DFT results

crystal	symmetry	measured	method	remark	result
AlNa2Si3ON5	P3_1, No. 144	-	HSE06	-	theoretical direct band gap 5.37 eV
Tl6PbCd9Te6F14	I-4m2	-	HSE06	-	theoretical direct band gap 2.01 eV; theoretical band-gap energy (incl. SOC) 1.72 eV
ScBiCa2O6	P2_1/c, No. 14	-	r2SCAN	-	theoretical direct band gap 2.82 eV
BaLiN	P6_3/mmc, No. 194	-	HSE06	-	theoretical direct band gap 1.58 eV; theoretical band-gap energy (incl. SOC) 1.41 eV
Fe2Na2GeO6	P4_3, No. 78	-	r2SCAN+U	-	theoretical direct band gap 3.44 eV
36H-SiC	-	SiC (cubic, F-43m): smallest direct gap = 6.0 eV (300 K)	HSE06	-	theoretical direct band gap 3.93 eV
ZrCuSiAs-type MnSmAsO	P4/nmm, No. 129	-	r2SCAN	4f levels left out	theoretical direct band gap 1.22 eV
alpha-PbO2-type SnO2	Pbcn, No. 60	SnO2 (Pbcn): band gap = 3.74 eV (film, optical transmission)	HSE06	-	theoretical direct band gap 3.13 eV